First-principles data

An isolated sheet of Ga6Te3Se2S was studied in HSE (remark: doubtful), where its electron affinity (EA) equals 3.49 eV.
Within GGA-PBEsol, an isolated sheet of ordered Sn0.5Si0.5S0.5Se1.5 (remark: doubtful) is found to have an electron affinity (EA) of 5.71 eV.
Within HSE, an isolated sheet of ordered W0.5Mo0.5S2 is found to have an electron affinity (EA) of 4.00 eV.
rhombohedral CsAsF6(11-20) surface in #148 (7.4-Å-thick slab) was studied in GGA-PBE, where its electron affinity (EA) equals 3.38 eV.
In the lab, BN (cubic, F-43m) shows an electron affinity of -0.3 eV. Within r²SCAN, w-BN(11-20) surface (11.5-Å-thick slab) is found to have an electron affinity (EA) of 2.38 eV.
When GeS (Pnma) is measured, the electron affinity is 4.11 eV (photoemission ionisation energy minus band gap). Within GGA-PBE, an isolated sheet of orthorhombic GeS in #62 (number of layers: 1) is found to have an electron affinity (EA) of 3.21 eV.
The (11-20) surface of ScNbCo2Sb2 in R3m (8.3 Å film) was studied in GGA-PBE, where its electron affinity (EA) equals 4.01 eV.
Within rSCAN, orthorhombic InCl(100) surface in #63 (8.6-Å-thick slab) is found to have an electron affinity (EA) of 3.39 eV.
Experimentally, Ga2O3 (C2/m) has an electron affinity of 4 eV (approximate). Within HSE06@PBE, monoclinic Ga2O3(001) surface (22.6-Å-thick slab) is found to have an electron affinity (EA) of 5.21 eV.
Within r²SCAN+D4, a sheet of InGaSe2 in R3m (4 layers) (remark: doubtful) is found to have an electron affinity (EA) of 4.23 eV.
Within GGA-PBEsol, trigonal In2NAs(11-20) surface in #156 (3.9-Å-thick slab) is found to have an electron affinity (EA) of 3.78 eV.
tetragonal ordered Sn0.5Si0.5O2(100) surface in #113 (9.1-Å-thick slab) was studied in HSE06@PBE, where its electron affinity (EA) equals 5.19 eV.